Task: estimate the r2SCAN result for tetragonal O4 Ti1 V1 in I-4m2 (Pmn2₁ symmetry before optimization).
Answer: largest single-site spin moment (m_max) 0.833 Bohr magnetons

Task: estimate the LDA result for trigonal S4 Sn1 V1 in P-3m1.
Answer: largest single-site spin moment (m_max) 0.970 Bohr magnetons

Q: What does PBEsol give for WCrO4 in P-421m?
A: The largest single-site spin moment (m_max) is 1.327 Bohr magnetons.

Task: estimate the PBE+U result for rhombohedral CoSiO3 (cobalt metasilicate) in R-3.
Answer: largest single-site spin moment (m_max) 2.720 Bohr magnetons

Q: What does r2SCAN give for orthorhombic Ba1 Mn2 Nb2 O9 in Cmc21?
A: The largest single-site spin moment (m_max) is 3.810 Bohr magnetons.

Q: What does PBE give for rhombohedral Cd1 Li2 Mn3 O8 in R-3m ((11-20)-plane biaxial strain: +1.5%)?
A: The largest single-site spin moment (m_max) is 2.493 Bohr magnetons, the E(ε) − E(0) is 2.852 meV atom⁻¹ and the mean in-plane stress σ∥ (positive = tensile) is 2.632 GPa.

Task: estimate the r2SCAN result for orthorhombic F7 Ni1 Rb1 Zr1 in Cmcm.
Answer: largest single-site spin moment (m_max) 1.790 Bohr magnetons

When unstrained MnO (R-3m) is measured, the ordered moment is 4.61 μB (for Mn, 2 K, neutron powder diffraction).
Q: What does PBE give for rhombohedral MnO (manganese(II) oxide) in R-3m ((0001) biaxial strain, ε∥ = -3%, ε⊥ = 0) (remark: doubtful: differences from other cells or methods may come from unequal k-meshes, smearings or other settings)?
A: The largest single-site spin moment (m_max) is 3.985 Bohr magnetons.

Task: estimate the r2SCAN result for monoclinic Al3 O8 Sr2 V1 in P21.
Answer: largest single-site spin moment (m_max) 1.800 Bohr magnetons

Task: estimate the vdW-DF-C09 result for K6MnO4 in P63mc (spins ferromagnetic).
Answer: largest single-site spin moment (m_max) 4.040 Bohr magnetons

Task: estimate the PBE result for Zr2Nb2Cr5Mn3 in P63/mmc.
Answer: largest single-site spin moment (m_max) 1.190 Bohr magnetons

Q: What does PBE+U give for tetragonal Eu2 Ga10 Os2 Ru1 in P4/mbm?
A: The largest single-site spin moment (m_max) is 6.670 Bohr magnetons.